Computed values

| Formula | Symmetry | Theory | Remark | Result | experiment |
|---|---|---|---|---|---|
| orthorhombic MgV$_4$O$_{10}$ | Amm2, No. 38 | HSE06 | - | largest site-resolved magnetic moment 0.69 μ_B; magnetisation μ$_{0M}$ 0.00 T; energy of the lowest non-ferromagnetic order relative to the ferromagnetic state -8 meV per magnetic atom | - |
| orthorhombic CrFe$_3$B$_2$ | Fmm2, No. 42 | revTPSS | - | largest site-resolved magnetic moment 1.73 μ_B; magnetisation μ$_{0M}$ 0.00 T; absolute value of the spin polarization at E$_F$ 0.00 %; energy of the lowest non-ferromagnetic order relative to the ferromagnetic state -16 meV per magnetic atom | - |
| orthorhombic Mn$_4$FeGe | Cmmm, No. 65 | r²SCAN | - | largest site-resolved magnetic moment 3.42 μ_B; magnetisation μ$_{0M}$ 0.00 T; absolute value of the spin polarization at E$_F$ 0.00 %; energy of the lowest non-ferromagnetic order relative to the ferromagnetic state -164 meV per magnetic atom | - |
| Th2Se3 | Pnma | r²SCAN | the magnetic order is undecided | largest site-resolved magnetic moment 0.05 μ_B; magnetisation μ$_{0M}$ 0.02 T; absolute value of the spin polarization at E$_F$ 28 % | - |
| BiMnGaO5 | Pbam | r2SCAN+U | - | largest site-resolved magnetic moment 2.60 μ_B; magnetisation μ$_{0M}$ 0.00 T; energy of the lowest non-ferromagnetic order relative to the ferromagnetic state -5 meV per magnetic atom | - |
| monoclinic NaCu$_3$F$_7$ | C2/c, No. 15 | r2SCAN+U | - | largest site-resolved magnetic moment 0.80 μ_B; magnetisation μ$_{0M}$ 0.00 T; energy of the lowest non-ferromagnetic order relative to the ferromagnetic state -18 meV per magnetic atom | - |
| orthorhombic ErFe₆Ga₆ | Immm | r²SCAN | 4f moments left out | largest site-resolved magnetic moment 2.44 μ_B; magnetisation μ$_{0M}$ 0.83 T; absolute value of the spin polarization at E$_F$ 50 %; energy of the lowest non-ferromagnetic order relative to the ferromagnetic state 7 meV per magnetic atom | ErFe6Ga6 (alloy, I4/mmm): ordered moment 8.5 μB (for Er, 2 K, neutron diffraction) |
| triclinic cobalt(II) metavanadate | - | r2SCAN+U | the magnetic order is undecided | largest site-resolved magnetic moment 2.58 μ_B; magnetisation μ$_{0M}$ 0.35 T; energy of the lowest non-ferromagnetic order relative to the ferromagnetic state 0.0 meV per magnetic atom | saturation moment per atom 0.3222 μB (powder, in a saturating field, 2 K, magnetisation isotherm); CoV2O6 (C2/m): ordered moment 4.77 μB (for Co, including a large orbital part, at 4 K, by neutron diffraction, on a powder) |
| tetragonal PdVO$_4$ | I4$_1$md, No. 109 | r²SCAN | - | largest site-resolved magnetic moment 0.64 μ_B; magnetisation μ$_{0M}$ 0.00 T; energy of the lowest non-ferromagnetic order relative to the ferromagnetic state -13 meV per magnetic atom | - |
| ScHf2NbCo8 | R3m | r²SCAN | - | largest site-resolved magnetic moment 1.42 μ_B; magnetisation μ$_{0M}$ 0.62 T; absolute value of the spin polarization at E$_F$ 18 %; energy of the lowest non-ferromagnetic order relative to the ferromagnetic state 11 meV per magnetic atom | - |
| rhombohedral V$_7$Mo | R-3m, No. 166 | r²SCAN | - | largest site-resolved magnetic moment 0.72 μ_B; magnetisation μ$_{0M}$ 0.00 T; absolute value of the spin polarization at E$_F$ 0.00 %; energy of the lowest non-ferromagnetic order relative to the ferromagnetic state -9 meV per magnetic atom | - |
| VTe | P4/nmm | r2SCAN+rVV10 | - | largest site-resolved magnetic moment 1.74 μ_B; magnetisation μ$_{0M}$ 0.00 T; energy of the lowest non-ferromagnetic order relative to the ferromagnetic state -114 meV per magnetic atom | - |
| monoclinic CoRuSe$_4$ | P2$_1$/c, No. 14 | r²SCAN | - | largest site-resolved magnetic moment 1.20 μ_B; magnetisation μ$_{0M}$ 0.11 T; absolute value of the spin polarization at E$_F$ 97 %; energy of the lowest non-ferromagnetic order relative to the ferromagnetic state 13 meV per magnetic atom | - |
| rhombohedral scandium monobromide | R-3m, No. 166 | r2SCAN+D4 | the magnetic order is undecided | largest site-resolved magnetic moment 0.42 μ_B; magnetisation μ$_{0M}$ 0.19 T; absolute value of the spin polarization at E$_F$ 71 %; energy of the lowest non-ferromagnetic order relative to the ferromagnetic state 1 meV per magnetic atom | - |
| trigonal Y$_6$NiSi$_2$S$_{14}$ | P3, No. 143 | r²SCAN | the magnetic order is undecided | largest site-resolved magnetic moment 1.42 μ_B; magnetisation μ$_{0M}$ 0.05 T; energy of the lowest non-ferromagnetic order relative to the ferromagnetic state -1 meV per magnetic atom | - |
| Mn6Co5Ge | Pmmm | r²SCAN | - | largest site-resolved magnetic moment 3.32 μ_B; magnetisation μ$_{0M}$ 1.54 T; absolute value of the spin polarization at E$_F$ 95 %; energy of the lowest non-ferromagnetic order relative to the ferromagnetic state -109 meV per magnetic atom | - |